[HSE06] V2LiNaO4 (space group P-3m1), on the lattice of NaLiNb2O4: calculated smallest direct gap = 1.107 eV
[PBE+D3(BJ)] γ-gallium(II) selenide: lowest optical phonon at the zone centre (negative if imaginary) = 55.09 cm⁻¹
[PBEsol] antifluorite dimagnesium germanide (space group Fm-3m): volume = 21.5 Å³/atom
[PBEsol] spinel In2MnO4: density = 6.343 g/cm³, mean distance to the nearest neighbour = 2.098 Å, lattice constant a = 9.004 Å, mean distance from the In site to its 6 nearest neighbours = 2.188 Å; vs experiment: a = 9.007 Å (powder)